Calculated properties

TiNiCu4Al2 (Pmmm), +1% biaxial strain in the (010) plane
functional: r²SCAN+rVV10
density of states within about 0.2 eV of the Fermi level: 0.548 states/eV per atom

CaIrO$_3$ (calcium iridate) (P6$_3$22), P = 6 GPa
functional: DFT (LDA)
volume: 12 Å³/atom
experiment: CaIrO3 (Cmcm) at ambient pressure: volume 11.31 Å³/atom (205 K, diffraction)

V$_2$W$_3$O$_{12}$ (Pbcn)
functional: r²SCAN+D3(BJ)-ATM
largest spin moment on one atom: 1.558 μB

WNb2Cr2N5 (Imm2)
functional: optB88-vdW
magnetic moment: 0.4 μB/atom